DFT results

Task: estimate the LAK result for carbon on the nitrogen site (site 2 of 8) in ordered Sn1.5Ge0.5SiN4 in Pm (dopant: C, 6.25%).
Answer: total spin moment m_s of the cell 1 Bohr magnetons and maximum site-projected spin moment 0.421 Bohr magnetons

Q: What does DFT-PBEsol give for Ti4CrWN6 in C2/m?
A: The net spin moment is 0.2 Bohr magnetons per atom.

In the lab, LiBO2 (P21/c) shows a volume of 9.26 Å³/atom (diffraction).
Task: estimate the PET-OMAD-S+D3(BJ) (machine-learned potential) result for tetragonal lithium metaborate.
Answer: atomic volume 7 Å3/atom

Task: estimate the DFT-PBE result for a neutral missing molybdenum atom in HfMoC in P3m1 (27-atom simulation cell).
Answer: density of electronic states g(E) within roughly 0.4 eV on either side of the Fermi level 0.600 states/eV per atom

Task: estimate the PW91 result for indium on the silicon site (next to 1 Co and 3 Ni) in Co2NiSi6 in P-3m1 (dopant: In, 16.7%).
Answer: density of electronic states g(E) within roughly 0.4 eV on either side of the Fermi level 0.324 states/eV per atom

Task: estimate the DFT (r2SCAN) result for the neutral phosphorus self-interstitial in Na4HgP2 in R-3m (28-atom simulation cell).
Answer: total spin moment m_s of the cell 1 Bohr magnetons and maximum site-projected spin moment 0.196 Bohr magnetons

Task: estimate the rev-vdW-DF2 result for a 2D sheet of ordered ZrS0.5Se1.5 in Cm (thickness 1 layer).
Answer: electron effective mass 0.38 m0

Task: estimate the DFT-PBE result for Fe substituting for Ni in LaNiBN in P4/nmm (1 in 8).
Answer: lattice parameter a 3.737 Å, unit cell dimension c 7.486 Å, mean dopant-site bond length (CN = 4) 2.082 Å and volume change per atom -0.212 %

Q: What does DFT-PBE give for a 2D sheet of SnTiSe4?
A: The E_vac − E_F is 5.8 eV.

Q: What does PET-MAD-S 1.6 (machine-learned potential) give for a neutral missing silicon atom in Sc4Ir7Si6 in Im-3m (supercell size: 34 atoms, reference: pure elements)?
A: The formation enthalpy is 3.1 eV.

Q: What does r2SCAN+rVV10 give for a 2D sheet of hafnium nitride bromide in Pmmn (thickness 1 layer)?
A: The cleavage energy is 0.2 J m-2.

Task: estimate the DFT-PBE result for a (001) slab of iron monoboride (ca. 7 Å thick, outermost boron exchanged for gallium).
Answer: E_vac − E_F 4.2 eV